Simulation summary

According to GGA-PBEsol, chalcopyrite copper aluminum disulfide (I-42d) ((110)-plane biaxial strain: +2%, cell clamped out of plane) has a theoretical Eg of 1.53 eV. As measured, unstrained CuAlS2 (I-42d) has a band gap of 3.49 eV (300 K, optical).
According to revM11, Ag₂Bi₂O₂SSe (P4mm) has a theoretical Eg of 5.59 eV.
According to PBE0-1/3, C6H20Cl2N2O10 (C2/c) (at 1.5 GPa) has a theoretical Eg of 9.51 eV.
At the r²SCAN level, CoNi₃Ge₂ (P4mm) (lattice fixed to that of PtNi₃Ge₂) shows a theoretical Eg of 0.00 eV.
According to HSE06, La₂Ru₄GeSb₃ (P-4m2) has a theoretical Eg of 0.00 eV.
At the DSH level, TlSbF4 (C2) shows a theoretical Eg of 6.61 eV.
According to HSE06+D3(BJ), C4H10N2S4 (P21/c) (+4.5% shear strain between [010] and [001]) has a theoretical Eg of 1.30 eV.
At the LDA level, Na₄Y₂ScInSe₈ (C2/m) shows a theoretical Eg of 0.31 eV.
At the HSE06 level, IrBO₃ (R-3c) shows a theoretical Eg of 3.60 eV.
At the HSE06 level, FeCo₆Ga₃ (P2₁/m) (ε_[100] = +1.5%, uniaxial) shows a theoretical Eg of 0.00 eV.
According to GGA-PBEsol, Ir₄CuNi₃ (Fmm2) has a theoretical Eg of 0.00 eV.
At the HSE06 level, YLuCu₂In₄ (Amm2) shows a theoretical Eg of 0.00 eV.